Calculated properties

[DFT-PBEsol] PtF3 (R-3c): DOS near E_F (about ±0.2 eV) = 0.733 states/eV per atom
[r2SCAN+D3(BJ)] K2NaH2F (Cm): mean electronic dielectric constant ε_∞ = 2.423, direction-averaged n(0) = 1.556
[DFT-r2SCAN] EuAs2O4I (P4/mmm, No. 123): atomic volume = 16 Å^3/atom
[MACE-MPA-0 (machine-learned potential)] CaIrO3-type magnesium metasilicate (remark: without LO-TO splitting): highest Γ-point phonon frequency = 788 cm⁻¹ [lab value: MgSiO3 (R-3): highest zone-centre phonon 802 cm⁻¹ (powder, 293 K, Raman spectroscopy)]
[SOGGA] Zr2TaN3 (Immm): formation energy from the elements = -1.7 eV per atom
[SG4] Co2PtNiAlSi (I212121, No. 24), (100) in-plane biaxial strain of -1%: DOS near E_F (about ±0.4 eV) = 0.979 states/eV per atom, strain energy = 2.259 meV per atom, average in-plane stress (tensile positive) = -2.665 GPa
[DFT-r2SCAN] antiperovskite Sr3SnO (Pm-3m, No. 221): wavenumber of the lowest-lying optical phonon at the Brillouin zone centre (negative if imaginary) = 85.20 cm⁻¹
[DFT-r2SCAN] TaVGe (Fmmm): electron-phonon mass enhancement parameter λ = 0.925, electron mean free path at 300 K = 1.778 nm
[MACE-MPA-0 (machine-learned potential)] Na2ScSbTe4 (P2/m, No. 10) (remark: without LO-TO splitting): highest Γ-point phonon frequency = 197 cm⁻¹
[PET-MAD-S 1.6 (machine-learned potential)] Li3AsSe3S (Cm): shear modulus (VRH average) = 11.02 GPa, Hill-averaged Young's modulus = 29.31 GPa, ν_VRH = 0.330, polycrystalline longitudinal sound velocity = 3.631 km s⁻¹, isotropic aggregate V_S = 1.829 km s⁻¹, θ_D from elastic constants = 214.7 K
[DFT-HSE06] Mg4AuAg2 (R-3m, No. 166): calculated bandgap = 0.0 eV
[rVV10] SnI2 (tin diiodide) (P3m1, No. 156), shear strain of +2.25% between the [0001] and [1-100] directions: wavenumber of the lowest-lying optical phonon at the Brillouin zone centre (negative if imaginary) = 14.88 cm⁻¹
[DFT (LDA)] AgNCO (P21/m, No. 11) (remark: doubtful: it relaxed to a cell whose proportions differ from the given one's by over 8%): atomic volume = 13 Å^3/atom [lab value: volume 14.89 Å³/atom (diffraction)]
[r2SCAN+SOC] L10 NiPd (P4/mmm): DOS near E_F (about ±0.2 eV) = 1.264 states/eV per atom, highest spin moment of any atom = 0.912 μB, maximum absolute m_orb over all atomic sites = 0.080 μB
[DFT-PBEsol] CsRbK2Br4 (P2/m): formation energy from the elements = -1.9 eV per atom
[DFT-r2SCAN] Sc2SnP (R-3m, No. 166): DOS near E_F (about ±0.2 eV) = 0.351 states/eV per atom, ⟨v_F⟩ = 5.282 10⁵ m/s
[DFT-PBEsol] Cu2GaAlSe4 (I-42m): atomic volume = 21 Å^3/atom
[DFT-HSE06] TiV2CN2 (P-3m1): bulk modulus = 319 GPa
[DFT (LDA)] La2PtCu (Amm2): DOS near E_F (about ±0.2 eV) = 0.950 states/eV per atom, ⟨v_F⟩ = 3.571 10⁵ m/s
[DFT-PBEsol] Ti2PtN (R-3m, No. 166): DOS near E_F (about ±0.2 eV) = 0.569 states/eV per atom, ⟨v_F⟩ = 3.454 10⁵ m/s, shear modulus (VRH average) = 104.1 GPa, Hill-averaged Young's modulus = 271.9 GPa, elastic modulus C11 = 384.4 GPa, elastic modulus C12 = 139.7 GPa
[CAM-B3LYP] In4BiSb3 (P-43m, No. 215), uniaxial [001] strain of +2.4% (remark: doubtful: the cell may not be fully relaxed): calculated minimum vertical band gap = 1.577 eV, axial stress under uniaxial loading (tensile positive) = 1.174 GPa
[r2SCAN+rVV10] TiSnO (P3m1), on the lattice of HfSnO: DOS near E_F (about ±0.2 eV) = 0.753 states/eV per atom, ⟨v_F⟩ = 2.990 10⁵ m/s
[PET-OMAD-S (machine-learned potential)] PtPd (P-6m2, No. 187): atomic volume = 15 Å^3/atom
[DFT-r2SCAN] Lu3CuO6 (P-1, No. 2), uniaxial [100] strain of +2%: wavenumber of the lowest-lying optical phonon at the Brillouin zone centre (negative if imaginary) = 74.85 cm⁻¹
[DD-r2SCANH] CaPbC4N4S4 (C2, No. 5): calculated bandgap = 4.7 eV
[RPA@r2SCAN] NaScH4 (Cmcm, No. 63): formation energy from the elements = -0.2 eV per atom
[DFT (LDA)] AlGe3C3N (Pm, No. 6): formation energy from the elements = 0.0 eV per atom
[DFT-PBEsol] Mg2Cd2BeTe5 (R3m, No. 160) (remark: doubtful): orientation-averaged phonon thermal conductivity at 300 K = 3.334 W/(m·K), c-axis phonon thermal conductivity κ_ph at T = 300 K = 2.421 W/(m·K), lattice thermal conductivity (κ_xx + κ_yy + κ_zz)/3 at 300 K with one isotope per element = 3.398 W/(m·K)
[DFT-HSE06] B2 barium monotelluride, (001) in-plane biaxial strain of -1.5%: calculated bandgap = 1.4 eV
[DFT-HSE06] HfTaSi (Ima2, No. 46) (remark: doubtful: it includes the strain energy of another functional's geometry): energy difference ΔE with respect to the P4/nmm phase = 18.17 meV per atom
[DFT-PBEsol] Fe2Al (I4/mcm): DOS near E_F (about ±0.2 eV) = 0.777 states/eV per atom, spin polarization near the Fermi level = -38.82 %, highest spin moment of any atom = 2.175 μB
[DFT-HSE06] Y3Ru2Au (P4/mmm), +3% uniaxial strain along [100]: calculated bandgap = 0.0 eV